Computed values

TiTa₄ (space group R-3m) by r²SCAN -> shear modulus 48 GPa, Young's modulus 133 GPa
Sr₃(BO₃)₂ (space group R-3c) by r²SCAN -> bulk modulus 79 GPa
LiAl₅S₈ (space group F-43m) by r²SCAN -> density 2.64 g/cm³, energy above competing phases 5 meV/atom, cohesive energy 4.39 eV/atom [expt.: Li0.5Al2.5S4 (alloy, spinel, Fd-3m): density = 2.65 g/cm³ (X-ray density)]
sphalerite-type CdTe by HSEsol -> theoretical band gap 1.51 eV [expt.: band gap = 1.5 eV (sphalerite, at Γ)]
Zr₄TaAl₃ (space group I4/mcm), (310)-oriented surface by r²SCAN -> surface energy 1.98 J/m²
MgCoGe (space group P4/nmm) by r²SCAN -> shear modulus 57 GPa, Young's modulus 141 GPa
zircon-type ScPO₄ (space group I4₁/amd) by AFQMC on cohesion (against r2SCAN) -> correction by AFQMC to the cohesive energy -0.01 eV per atom
Cs₂AgMnCl₆ (space group I4/mmm) by HSE06 -> theoretical band gap 0.52 eV
ε1-Cu₃Ge (space group Pmmn) by r²SCAN -> net moment 0.00 μB per atom
BiScO₃ (space group R3c) by r²SCAN -> energy of formation -2.54 eV per atom
cubic Laves phase ZrCo₂ by r²SCAN -> volume 14.0 Å³ per atom [expt.: volume = 13.89 Å³/atom (diffraction)]
Sr₂SnS₄ (space group Ama2) by r²SCAN -> theoretical band gap 3.05 eV
TaFe (space group R-3m) by r²SCAN -> bulk modulus 197 GPa
KBaBO₃ (space group C2/m) by HSE06 -> theoretical least direct gap 5.33 eV
NaZnP (space group P4/nmm) by r²SCAN -> energy of formation -0.53 eV per atom
KSrCl₃ (space group R-3) by HSE06 -> theoretical least direct gap 6.73 eV
ScTaC2 (space group I41/amd) by r²SCAN -> volume 11.6 Å³ per atom
Ba₄Y₂Fe₂O₁₁ (space group Pmc2₁) by HSE06 -> energy of formation -2.63 eV per atom
NaCaAsO₄ (space group Pnma) by r²SCAN -> volume 14.2 Å³ per atom [expt.: volume = 14.32 Å³/atom (173 K, diffraction)]
Ga₂Ti₅N₃ (space group R-3m) by r²SCAN -> bulk modulus 185 GPa
RuAsP (space group P2/m) by r²SCAN -> density 7.29 g/cm³, energy above competing phases 40 meV/atom, cohesive energy 4.71 eV/atom [expt.: RuAsP (loellingite, Pnnm): density = 7.41 g/cm³ (298 K)]
Sr₃Ta₄O₁₂ (space group Im-3) by r2SCAN, harmonic -> lowest optical phonon at Γ (negative if imaginary) by r2SCAN 52 cm⁻¹, highest phonon at Γ without the LO shift by r2SCAN 800 cm⁻¹, lowest phonon among the waves that double the cell (negative if imaginary) by r2SCAN 57 cm⁻¹, most imaginary phonon (negative, or 0 if there is none) by r2SCAN 0 cm⁻¹, top of the phonon spectrum by r2SCAN 865 cm⁻¹, mean phonon frequency by r2SCAN 323 cm⁻¹
Ta₂Ni₃Ga (space group P6₃/mmc), (11-20)-oriented surface by r²SCAN -> surface energy 2.43 J/m²
GaIr₂O₆ (space group P4₂/mnm) by r²SCAN -> volume 10.4 Å³ per atom
D019 Mn3Ga (space group P63/mmc) by the RPA on formation and cohesion (on r2SCAN's orbitals) (remark: from α-Mn) -> formation energy by the RPA -0.141 eV per atom
PtAs₂ (space group C2/c) by HSE06 -> net moment 0.00 μB per atom
In₃AlP₄ (space group P-43m) by GW (G0W0@HSE06) -> theoretical band gap 2.31 eV [expt.: In3AlP4 (alloy, P63mc): band gap = 2.05 eV (nanostructure, 300 K, cathodoluminescence)]
LuSc(BO3)2 (space group R-3) by r²SCAN -> net moment 0.00 μB per atom
Mg₈V₅O₁₆ (space group C2/m) by r²SCAN -> largest atomic moment 1.39 μB, magnetisation 0.00 T, lead of parallel spins over the best other order -45 meV per magnetic atom
Ba₆ZrO₈ (space group Fm-3m) by HSE06 -> theoretical least direct gap 4.00 eV
Ta₂SbO₆F (space group Imma) by HSE06 -> theoretical least direct gap 3.53 eV, theoretical band gap with spin-orbit coupling 3.29 eV
Cr₃AlC₂ (space group P6₃/mmc) by r²SCAN -> volume 10.9 Å³ per atom